DFT results

| Formula | Symmetry | System | Theory | Theoretical band gap [eV] | lab value |
|---|---|---|---|---|---|
| ScAlN<sub>2</sub> | #166 | - | DFT-HSE06 | 1.94 | - |
| Sr2HfZrO6 | P21/c | (001) surface, 5.9 Å film | r²SCAN+rVV10 | 3.66 | - |
| HfNb<sub>2</sub>Zr<sub>3</sub>Zn<sub>6</sub> | #35 | - | DFT-PBEsol | 0.00 | - |
| γ-indium monoselenide | - | ultrathin sheet, 1 layer | DFT (LDA) | 1.47 | InSe (R3m): band gap 1.47 eV (nanostructure, 5 layers, 300 K, Photoluminescence) |
| NaInF<sub>4</sub>(11-20) | #166 | 5.8 Å film | HSE06@PBE | 6.66 | - |
| GeSiO<sub>4</sub>(110) | #109 | 4.3 Å film | PBE0 | 5.77 | - |
| anti-K2NiF4-type Ca<sub>4</sub>As<sub>2</sub>O(100) | - | 9.0 Å film | r²SCAN+rVV10 | 0.88 | - |
| boron nitride | #216 | - | HSE06@PBE | 5.86 | band gap 6.2 eV (zinc blende, soft x-ray emission spectroscopy) |
| A15 V3Ga | Pm-3n | - | DFT-PBEsol | 0.00 | band gap 0 eV (β, Cr3Si type, a metal, no gap) |
| zinc-blende GaP | F-43m | (110) surface, 11.7 Å film | DFT-PBE | 1.18 | bulk GaP (F-43m): band gap 2.2 eV (surface-barrier photoresponse) |
| HZO | #12 | ultrathin sheet, 1 layer | rev-vdW-DF2 | 4.51 | - |
| GePtS<sub>2</sub>Se<sub>2</sub> | #10 | - | r²SCAN+rVV10 | 0.44 | - |
| TaAsO<sub>5</sub> | #129 | - | DFT-r2SCAN | 3.95 | - |
| 3R-molybdenum ditelluride | #160 | ultrathin sheet, 3 layers | rSCAN | 1.00 | MoTe2 (P63/mmc): optical gap 1.15 eV (film, 2 layers, 2 K, photoluminescence) |
| schiavinatoite (BNbO<sub>4</sub>) | - | (110)-oriented surface, 6.7 Å film | PW91 | 2.59 | - |
| orthorhombic MgGeN2 | Pna21 | (010) surface, 16.6 Å film | DFT-PBEsol | 2.27 | MgGeN2 (Pna21): band gap 4.28 eV (film, optical transmittance) |